Calculated properties

[GGA-PBEsol] NbTiC2 (space group No. 59): volume per atom = 10 Å³/atom
[r²SCAN] Au2ZnGeTe4 (space group No. 82): volume per atom = 30 Å³/atom
[r2SCAN+rVV10] SrSeO4 (space group No. 141): volume per atom = 15 Å³/atom [measured: SrSeO4 (P21/c): volume = 14.52 Å³/atom (diffraction)]
[r²SCAN] InCuHfSe3 (space group No. 63): volume per atom = 23 Å³/atom
[PET-MAD-S 1.6 (machine-learned potential)] BeCaSnSiP4 (space group I-4): volume per atom = 22 Å³/atom
[GGA-PBEsol] Na3CuCl4 (space group No. 121): volume per atom = 26 Å³/atom
[HSE] Ag2GeTe2O (space group No. 36): volume per atom = 27 Å³/atom
[HSE] IrRhIn2 (space group No. 123): volume per atom = 16 Å³/atom
[PET-OMAD-S (machine-learned potential)] ZnIn3AsS4 (space group P1): volume per atom = 25 Å³/atom
[rev-vdW-DF2] CsRb2Au3Bi2 (space group No. 166): volume per atom = 34 Å³/atom
[PET-OMat-S (machine-learned potential)] AgCu3 (space group Cmmm): volume per atom = 13 Å³/atom
[HSE] TaAg (space group No. 123): volume per atom = 17 Å³/atom
[r²SCAN] ThCr2Si2-type SmIr2Si2: volume per atom = 17 Å³/atom
[PET-OMat-S (machine-learned potential)] YZn3Al2 (space group No. 191): volume per atom = 18 Å³/atom
[rVV10] 2H-TaSe2, -1.6% uniaxial strain along [1-100]: volume per atom = 23 Å³/atom [measured: unstrained TaSe2 (P63/mmc): volume = 21.58 Å³/atom (diffraction)]
[r²SCAN] CaMgTl2Br5Cl (space group No. 1): volume per atom = 31 Å³/atom
[r2SCAN+SOC] AuAgZnIn (space group F-43m): volume per atom = 18 Å³/atom
[MS2] Y3RhAl3Ge2 (space group No. 189): volume per atom = 19 Å³/atom
[HSE] Hf2CN4 (space group P-3m1): volume per atom = 12 Å³/atom
[r2SCAN+SOC] Ca2RhCuGa (space group No. 44), at 1.5 GPa: volume per atom = 20 Å³/atom
[AM05] CdCN2 (space group No. 166): volume per atom = 9 Å³/atom
[GGA-PBEsol] CaS3 (space group Aea2): volume per atom = 21 Å³/atom
[r2SCAN+D3(BJ)] ZrTiZn4 (space group No. 47): volume per atom = 16 Å³/atom
[SCAN+rVV10] Cs3RbN6Br2 (space group No. 75): volume per atom = 26 Å³/atom